{"formula": "triclinic ordered Ga0.25Al0.75N", "sg": "P1, #1", "case": "Cm site ordering, fraction of unlike pairs = 42%", "xc": "DFT-PBEsol", "average volume per atom [Å³ per atom]": 10.7}
{"formula": "rhombohedral Tl4C3", "sg": "R-3m, #166", "xc": "PET-OMat-S (machine-learned potential)", "remark": "without LO-TO splitting", "highest optical phonon frequency at Γ [cm-1]": 406}
{"formula": "L10 CoPt", "sg": "P4/mmm", "case": "at 3 GPa", "xc": "PET-OMat-S (machine-learned potential)", "average volume per atom [Å³ per atom]": 13.1, "experiment": "CoPt (P4/mmm) at ambient pressure: volume = 13.34 Å³/atom (diffraction)"}
{"formula": "Sn3In", "sg": "Pm-3m", "xc": "MACE-MPA-0 (machine-learned potential)", "lowest Γ-point phonon frequency excluding acoustic modes (imaginary reported as negative) [cm-1]": 25.95}
{"formula": "cubic perovskite cesium calcium fluoride", "sg": "Pm-3m, #221", "xc": "DFT-PBE", "remark": "doubtful: it includes the strain energy of another functional's geometry", "ΔE_f [eV/atom]": -3.44}
{"formula": "GeTi3O8", "sg": "R3m", "case": "+3.6% biaxial strain in the (0001) plane", "xc": "DFT (LDA)", "calculated min. direct gap [eV]": 3.415}
{"formula": "AlB7As8", "sg": "Pmm2", "xc": "optB88-vdW", "reciprocal of the direction-averaged inverse hole effective mass [m0]": 0.417}
{"formula": "orthorhombic InGa3Sb2As2", "sg": "Amm2, #38", "xc": "PET-OMat-S (machine-learned potential)", "bulk modulus B [GPa]": 48}
{"formula": "SrCaTi2O6", "sg": "I-42m", "case": "+3% shear strain between [100] and [001]", "xc": "r2SCAN+D3(BJ)", "electron effective mass m* [m0]": 0.84}
{"formula": "orthorhombic ordered Ge0.3Si0.7", "sg": "Imm2, #44", "case": "+1.5% equibiaxial strain in (001)", "xc": "DFT-PBE", "reciprocal of the direction-averaged inverse hole effective mass [m0]": 0.159, "energy difference ΔE with respect to the unstrained lattice [meV/atom]": 4.452, "mean in-plane stress (negative in compression) [GPa]": 2.181}
{"formula": "monoclinic Al6PAs5", "sg": "Cm, #8", "xc": "GFN1-xTB (tight binding)", "remark": "without LO-TO splitting", "highest optical phonon frequency at Γ [cm-1]": 402}
{"formula": "monoclinic Cs2Ge2Cl3Br3", "sg": "Cm, #8", "case": "pressurized to 0.5 GPa", "xc": "GW (G0W0@PBE)", "calculated VBM–CBM gap [eV]": 1.26}
{"formula": "tetragonal NiAg", "sg": "P4/mmm, #123", "xc": "DFT-PBEsol", "near-Fermi-level density of states (DOS, window half-width ≈ 0.2 eV) [states/eV per atom]": 1.235, "mean Fermi velocity ⟨v_F⟩ [10⁵ m/s]": 2.857, "spin polarization ratio near the Fermi energy [%]": -55.42, "largest local magnetic moment (spin contribution) [Bohr magnetons]": 0.300}
{"formula": "rhombohedral barium carbonate", "sg": "R32, #155", "xc": "PBE+D4", "remark": "doubtful: it includes the strain energy of another functional's geometry", "ΔE_f [eV/atom]": -2.25, "experiment": "BaCO3 (witherite, Pnma): formation enthalpy = -1216.3 kJ/mol, or -2.5212 eV/atom (298 K)"}
{"formula": "3C-SiC", "sg": "F-43m", "xc": "SCAN", "calculated min. direct gap [eV]": 5.053, "experiment": "smallest direct gap = 6.0 eV (cubic, 300 K)"}
{"formula": "hexagonal ordered Sn0.5Ge0.5", "sg": "P6_3mc, #186", "xc": "DFT-PBEsol", "ΔE_f [eV/atom]": 0.04}
{"formula": "tetragonal AgFeNbO4", "sg": "P4_122, #91", "xc": "PBE+U", "calculated band gap on the k-point mesh, which may exceed the true gap (0 if below 0.1 eV) [eV]": 2.00}
{"formula": "rhombohedral TaV4N5", "sg": "R-3m, #166", "case": "pressurized to 8 GPa", "xc": "DFT-PBEsol", "average volume per atom [Å³ per atom]": 8.7}
{"formula": "fluorite-type platinum dialuminide", "xc": "WC", "remark": "without LO-TO splitting", "highest optical phonon frequency at Γ [cm-1]": 298}
{"formula": "rhombohedral BiSbO3", "sg": "R-3, #148", "xc": "WC", "remark": "doubtful: it includes the strain energy of another functional's geometry", "ΔE_f [eV/atom]": -1.16}
{"formula": "ZrTi2O", "sg": "Cmmm", "xc": "DFT-PBE", "distance from Ti to its farthest first-shell neighbor [Å]": 2.092}
{"formula": "trigonal CuNiSe2", "sg": "P3m1, #156", "case": "-2% equibiaxial strain in (0001)", "xc": "DFT-PBEsol", "average volume per atom [Å³ per atom]": 17.6}
{"formula": "PbFCl-type BaFBr", "case": "-2.4% uniaxial strain parallel to [110]", "xc": "PET-OMat-S (machine-learned potential)", "energy difference ΔE with respect to the unstrained lattice [meV/atom]": 2.360, "uniaxial stress (+ tensile, − compressive) [GPa]": -1.186}
{"formula": "AlBNP", "sg": "P-6m2", "case": "-3% uniaxial strain along [11-20]", "xc": "PBE+D3(BJ)", "length of lattice vector a [Å]": 3.160, "lattice parameter c [Å]": 6.495, "crystallographic density D_x [g cm⁻³]": 2.500, "mean distance to the closest neighbouring atom [Å]": 1.801, "shortest bond length from P to its first coordination sphere [Å]": 1.798, "distance from P to its farthest first-shell neighbor [Å]": 1.820}